Computed values

We ran PBEsol on ordered GaAs₀.₆Sb₀.₄ (I4̄m2, no. 119) and found that its V/N is 24.9 Å3/atom.

We ran rVV10 on YK₂O₆I (Fm3̄m, no. 225) (+1% biaxial strain in the (001) plane) (remark: without LO-TO splitting) and found that its maximum zone-center phonon frequency (no LO-TO splitting) is 729 cm-1.

We ran LDA on SnCdCu₂Se₂S₂ (Fmm2, no. 42) and found that its V/N is 21.6 Å3/atom.

When Al₃CoMn₂ (P4/mmm, no. 123) is calculated with MACE-MPA-0 (machine-learned potential) (remark: without LO-TO splitting), the maximum zone-center phonon frequency (no LO-TO splitting) is 317 cm-1.

We ran r2SCAN on ordered In₀.₂Al₀.₈N (I4̄, no. 82) and found that its ρ is 4.307 g/cc, its mean nearest-neighbour distance is 1.917 Å, its lattice parameter a is 7.082 Å, its lattice parameter c is 4.501 Å and its mean N-site bond distance (CN = 4) is 1.948 Å.

When PtRuO₄ (Cmmm, no. 65) (+1.2% biaxial strain in the (001) plane) is calculated with PBEsol+DMFT, the calculated bandgap energy is 0.00 eV.

We ran PBEsol on Pb₃S₂Se (C2/c, no. 15) (-1.6% biaxial strain in the (001) plane) and found that its V/N is 26.2 Å3/atom.

We ran PBEsol on In3NbS4 (I-43m) and found that its V/N is 25.8 Å3/atom.

We ran MACE-MPA-0 (machine-learned potential) on GaSr₂Si (C2, no. 5) and found that its V/N is 29.4 Å3/atom.

When Hf2CAs (R3m) is calculated with mBEEF, the V/N is 15.4 Å3/atom.

When PtPdBa₂Te₂ (Pc, no. 7) is calculated with PBEsol, the V/N is 28.2 Å3/atom.

Measurements on SiO2 (P3121) find a formation enthalpy of -3.147 eV/atom (298 K, Kubaschewski thermochemical tables). When SiO₂ (I4̄, no. 82) is calculated with r2SCAN+D3(BJ)-ATM, the formation energy from the elements is -3.01 eV per atom.

We ran r2SCAN on Ti₂C (Pbcn, no. 60) and found that its ρ is 4.579 g/cc, its mean nearest-neighbour distance is 2.120 Å, its lattice parameter a is 4.936 Å, its cell length b is 5.946 Å, its lattice parameter c is 5.325 Å and its minimum pair distance r_min around Ti sites is 2.120 Å.

When Ni5Au (P4/mmm) is calculated with PBEsol, the magnetic moment per atom is 0.47 μB per atom.

We ran r2SCAN on Cu₃Zr₂Si (R3̄m, no. 166) (on the lattice of Zr2Rh3Si) and found that its electronic density of states near the Fermi level (within about 0.2 eV) is 0.481 states/eV per atom, its spin polarization P close to the Fermi level is 0.54 %, its maximum local spin moment is 0.713 μB, its Drude plasma energy ħω_p averaged over directions is 3.931 eV, its ωp (basal plane) is 3.657 eV and its intraband plasma frequency ωp (E ∥ c) is 4.428 eV.

We ran r2SCAN on Sn4Se5 (I4/m) and found that its lowest optical phonon frequency at Γ (imaginary shown as negative) is 39.91 cm-1.

We ran LDA on Hf3TiN4 (Pmm2) and found that its electronic density of states near the Fermi level (within about 0.2 eV) is 0.295 states/eV per atom.

When ScTa5 (Cmmm) is calculated with PBEsol, the K0 is 164 GPa.

When FeMn₃Ti₂ (R3̄m, no. 166) is calculated with PBEsol, the K0 is 218 GPa.

We ran PBEsol on VTa₃C₂Si₂ (Pm, no. 6) and found that its V/N is 13.0 Å3/atom.

We ran HSE06 on VNO (P21/c) and found that its calculated minimum vertical band gap is 1.679 eV.

When AgAuCl₆ (R3̄, no. 148) (-1% biaxial strain in the (0001) plane) is calculated with LDA (remark: without LO-TO splitting), the maximum zone-center phonon frequency (no LO-TO splitting) is 306 cm-1.

We ran PBEsol on Cd₂RbBO₃BrCl (R3, no. 146) (remark: without LO-TO splitting) and found that its maximum zone-center phonon frequency (no LO-TO splitting) is 1229 cm-1.

We ran PBEsol on RhAu₃ (Pm3̄m, no. 221) and found that its lowest optical phonon frequency at Γ (imaginary shown as negative) is 100.0 cm-1.

We ran LDA on KNaAg2C4N4 (P2/m) (remark: doubtful) and found that its average electron effective mass is 0.67 m0.

When TiNb3CN3 (Pm-3m) is calculated with HSE06, the calculated bandgap energy is 0.00 eV.

When ScSeCl (Pmmn, no. 59) is calculated with rVV10, the lowest optical phonon frequency at Γ (imaginary shown as negative) is 81.92 cm-1.

When In₄Ca₂S₇O (R3m, no. 160) is calculated with r2SCAN, the formation energy from the elements is -1.29 eV per atom.

We ran DD-r2SCANH on half-Heusler IrTiAs (at 2 GPa) and found that its calculated bandgap energy is 1.58 eV.

When CaLaPdZn2 (Imm2) is calculated with PBEsol, the K0 is 62 GPa.

We ran r2SCAN on PtGe (P213) (remark: without LO-TO splitting) and found that its maximum zone-center phonon frequency (no LO-TO splitting) is 185 cm-1.

We ran PET-MAD-S 1.6 (machine-learned potential) on Rb2LiAlF6 (P-3m1) (-3% biaxial strain in the (11-20) plane) and found that its energy difference ΔE with respect to the unstrained lattice is 6.956 meV per atom and its mean in-plane normal stress in the tension-positive convention is -2.676 GPa.